Calculated properties

r2SCAN+rVV10 gives Fm-3m Ir(110) on I41/a BaAu2O4(112) a shortest film–substrate distance of 1.82 Å.

r2SCAN gives ZrCoZn [Imma] a rigidity modulus of 65 GPa and a Young's modulus of 167 GPa.

r2SCAN+rVV10 gives AlAs (110) [F-43m] on top of CuInS2 (110) [I-42d], fit 3 a work of separation of 0.750 J m-2, a shortest film–substrate distance of 2.27 Å and an interface dipole barrier of -0.103 eV.

r2SCAN with HSE06 band edges gives Ag/AlSb (110) (remark: this method failed a lab check: a barrier's change between two contacts on one III–V crystal; this method failed a lab check: a barrier's change between two nitrides or other such compounds on Si or Ge) an n-type Schottky barrier height of 0.965 eV and a p-type Schottky barrier height of 0.606 eV.

r2SCAN+rVV10 with HSE06 band edges gives a film of SrF2 (110) [Fm-3m] on ZrO2 (110) [Pca2_1] an E_v(SrF2) - E_v(ZrO2) of -2.83 eV and an E_c(SrF2) - E_c(ZrO2) of 0.744 eV.

r2SCAN+rVV10 predicts that BaTiO3 (110) [P4mm] on top of SnO2 (110) [P4_2/mnm], fit 2 has a work of separation of 1.62 J m-2, a shortest film–substrate distance of 2.03 Å and an interface dipole barrier of -1.60 eV.

r2SCAN+rVV10 predicts that SiSe2 (100) [Ibam] on top of FeF2 (101) [P4_2/mnm] has a work of separation of 0.219 J m-2, a shortest film–substrate distance of 2.82 Å and an interface dipole barrier of -0.669 eV.

r2SCAN+rVV10 gives ErMg (111) [Pm-3m] on top of In6WO12 (0001) [R-3] (remark: this method failed a lab check: work of separation) a work of separation of 3.04 J m-2.

HSE06 gives Ge3Te2Se [P3m1] a calculated energy band gap of 0.7 eV.

r2SCAN+rVV10 predicts that Cmcm YSi(010) on P41212 TeO2(101), fit 2 has a shortest film–substrate distance of 2.12 Å and an interface dipole barrier of -1.43 eV.

r2SCAN+rVV10 with HSE06 band edges gives a Co (111) [Fm-3m] contact on Ag3AsS3 (11-20) [R3c] (remark: this method failed a lab check: a barrier's change between two metals on one substrate) an n-type Schottky barrier height of 0.713 eV and a p-type Schottky barrier height of 1.06 eV.

r2SCAN gives A15 trivanadium silicide a cell volume per atom of 13 A^3/atom. When it is measured, the volume is 13.30 Å³/atom (diffraction).

r2SCAN+rVV10 gives Hf3Te2 (001) [I4/mmm] on top of TiB (001) [Pnma] a work of separation of 1.25 J m-2, a shortest film–substrate distance of 2.59 Å and a work function of Hf3Te2 minus that of TiB of 0.369 eV.

r2SCAN with HSE06 band edges predicts that Sb/In2AsP (110) (remark: this method failed a lab check: a barrier's change between two contacts on one III–V crystal; this method failed a lab check: a barrier's change between two nitrides or other such compounds on Si or Ge) has an n-type Schottky barrier height of 0.0665 eV and a p-type Schottky barrier height of 0.684 eV.

HSE06 + SOC predicts that the junction between Zn0.125Cd0.875Se and Zn0.3125Cd0.6875S0.6875Se0.1875Te0.125 (substrate: Zn0.25Cd0.75Se(001)) has an E_c(Zn0.3125Cd0.6875S0.6875Se0.1875Te0.125) - E_c(Zn0.125Cd0.875Se) of 0.217 eV, an E_v(Zn0.125Cd0.875Se) - E_v(Zn0.3125Cd0.6875S0.6875Se0.1875Te0.125) of -0.00851 eV, a calculated band gap E_g of Zn0.125Cd0.875Se of 1.44 eV and a calculated band gap E_g of Zn0.3125Cd0.6875S0.6875Se0.1875Te0.125 of 1.64 eV.

r2SCAN+rVV10 with HSE06 band edges gives a NbB (010) [Cmcm] contact on Ba2ZnBi2 (010) [Ibam] (remark: this method failed a lab check: a barrier's change between two metals on one substrate) an n-type Schottky barrier height of 0.0604 eV and a p-type Schottky barrier height of -0.0286 eV.

r2SCAN+rVV10 gives ZrS (001) [P4/nmm] on top of CdO (100) [Fm-3m] a shortest film–substrate distance of 1.90 Å and an interface dipole barrier of -0.454 eV.

r2SCAN+rVV10 predicts that Ir (100) [Fm-3m] on top of ZrOS (100) [P2_13] (remark: this method failed a lab check: work of separation) has a work of separation of 2.57 J m-2.

r2SCAN+rVV10 predicts that W (100) [Pm-3n] on top of HfO2 (001) [P4_2/nmc] has a shortest film–substrate distance of 1.98 Å and an interface dipole barrier of 0.740 eV.

r2SCAN+rVV10 with HSE06 band edges predicts that Cmc21 BaMgF4(010) on Cmcm Sr2Ta2O7(010) has an E_v(BaMgF4) - E_v(Sr2Ta2O7) of -2.79 eV and an E_c(BaMgF4) - E_c(Sr2Ta2O7) of 2.32 eV.

r2SCAN+rVV10 predicts that YGa2 (0001) [P6/mmm] on top of Al (111) [Fm-3m] has a work of separation of 2.28 J m-2, a shortest film–substrate distance of 2.91 Å and a work function of YGa2 minus that of Al of -0.535 eV.

r2SCAN+rVV10 gives TiAl3 (112) [I4/mmm] on top of GaP (110) [F-43m] a shortest film–substrate distance of 2.42 Å and an interface dipole barrier of -0.465 eV.

r2SCAN predicts that cadmium polonide [F-43m] has a work of adhesion at the interface with Mg(0001) calculated with the r2SCAN functional of 0.50 J m-2, an interface energy γ_int with the (0001) face of magnesium from r²SCAN of 0.32 J m-2 and a W_ad/W_coh with Mg(0001) (r2SCAN) of 0.413.

r2SCAN predicts that In3Hf in contact with amorphous ZrO2 (remark: a learned potential made the glass) has a work function of the separated electrode of 3.90 eV and a work of separation W_sep without relaxation of 1.11 J m-2.